First-principles data

Within N12, GaAl₂N₂As [No. 156] (+1.5% biaxial strain in the (10-10) plane, other dimensions held) is found to have a D(E) averaged from about 0.4 eV below to about 0.4 eV above EF of 0.169 states/eV per atom.
Cu₃AgGe₂S₄Se₂ [No. 1] was studied in DFT-LDA (remark: doubtful: it includes the strain energy of another functional's geometry), where its formation enthalpy equals -0.28 eV/atom.
Within rev-vdW-DF2, MgSn2Cl6 [C2/m] is found to have a lowest zone-centre optic mode frequency (negative when imaginary) of 42.81 cm^-1.
Within BEEF-vdW, LaCr₂Si₂ [No. 139] (+1.6% uniaxial strain along [110]) is found to have a magnetic moment per atom of 0.00 Bohr magnetons per atom.
TiCoPtZn [No. 216] was studied in HSEsol (remark: not the ground state), where its magnetic moment per atom equals 0.25 Bohr magnetons per atom.
Pb₅HgS₆ [No. 12] (-1.6% biaxial strain in the (001) plane) was studied in PET-MAD-S 1.6 (machine-learned potential), where its volume per atom equals 25.5 Å³/atom.
Within HSE06 hybrid DFT, C₂₀H₁₄MnO₁₀ [No. 2] (remark: doubtful: it includes the strain energy of another functional's geometry) is found to have a formation enthalpy of -0.52 eV/atom.
SbGaCl₆ [No. 148] was studied in SevenNet-0 (machine-learned potential), where its lowest zone-centre optic mode frequency (negative when imaginary) equals -70.57 cm^-1.
Zr₂Si [No. 140] (+2.4% uniaxial strain along [110], other dimensions held) was studied in rVV10, where its D(E) averaged from about 0.2 eV below to about 0.2 eV above EF equals 0.517 states/eV per atom.
Within PBEsol+D3(BJ)+SOC, yuanjiangite (AuSn) (+0.75% uniaxial strain along [0001]) is found to have a D(E) averaged from about 0.2 eV below to about 0.2 eV above EF of 0.351 states/eV per atom and a mean Fermi velocity ⟨vF⟩ of 10.70 10⁵ m/s.
Within HSE12s, C₆H₈N₂O₂ [No. 14] (at 0.5 GPa) is found to have a calculated Eg of 3.21 eV.
When unstrained MgF2 (P42/mnm) is measured, the refractive index is 1.389 (polycrystal, at 587.6 nm, hot-pressed). When unstrained MgF2 (rutile, P42/mnm) is measured, the electronic permittivity is 1.91. rutile MgF₂ [No. 136] (+2% biaxial strain in the (110) plane) was studied in GGA-PBEsol, where its lowest zone-centre optic mode frequency (negative when imaginary) equals 95.46 cm^-1, its mean clamped-ion dielectric constant equals 2.036 and its long-wavelength refractive index n∞ averaged over polarisation directions equals 1.427.
Within rev-vdW-DF2, TiSnS₂Se₂ [No. 8] is found to have a D(E) averaged from about 0.2 eV below to about 0.2 eV above EF of 0.238 states/eV per atom.
Within vdW-DF2, Pd6NiAg [P4/mmm] (+1% uniaxial strain along [001], other dimensions held) (remark: doubtful) is found to have a magnetic moment per atom of 0.16 Bohr magnetons per atom.
NaHgN₃O₆ [No. 146] was studied in BEEF-vdW (remark: doubtful), where its direction-averaged hole mass mh (harmonic mean) equals 2.694 mₑ.
Experiment gives LiNbO3 (R-3) a volume of 11.26 Å³/atom (diffraction). ilmenite LiNbO₃ was studied in GGA-PBEsol, where its volume per atom equals 11.0 Å³/atom.
Experiment gives unstrained Cu2NiSn (Fm-3m) a volume of 13.26 Å³/atom (diffraction). Within HSE06 hybrid DFT, Cu₂NiSn [No. 123] (-3% uniaxial strain along [110]) is found to have a volume per atom of 13.5 Å³/atom.
MgTaPtAu [No. 119] was studied in LAK, where its D(E) averaged from about 0.4 eV below to about 0.4 eV above EF equals 0.539 states/eV per atom.
HfTiO₄ [No. 129] was studied in r2SCAN meta-GGA (remark: doubtful), where its direction-averaged hole mass mh (harmonic mean) equals 0.655 mₑ.
Within GGA-PBEsol, CsSrSb [No. 194] (remark: doubtful) is found to have a mean clamped-ion dielectric constant of 9.927 and a long-wavelength refractive index n∞ averaged over polarisation directions of 3.151.
Within HSE06 hybrid DFT, Mo₂P [No. 140] is found to have a K0 of 285 GPa.
Within Stillinger-Weber (force field), Zn₄SeTe₂S [No. 8] (+1.6% uniaxial strain along [001]) is found to have a strain energy per atom of 1.669 meV atom⁻¹ and a stress along the uniaxial loading direction (positive for tension) of 1.323 GPa.
Within DFT-LDA, CoNiAgCu [Pmm2] (-0.5% uniaxial strain along [001]) is found to have an orbital magnetic moment μL of the most magnetic species of 0.114 μ_B, a strain energy per atom of 0.205 meV atom⁻¹ and a stress along the uniaxial loading direction (positive for tension) of -0.941 GPa.
Y₃ZrRh₄ [No. 123] (+1% biaxial strain in the (001) plane) was studied in GGA-PBEsol (remark: doubtful), where its strain energy per atom equals 2.593 meV atom⁻¹.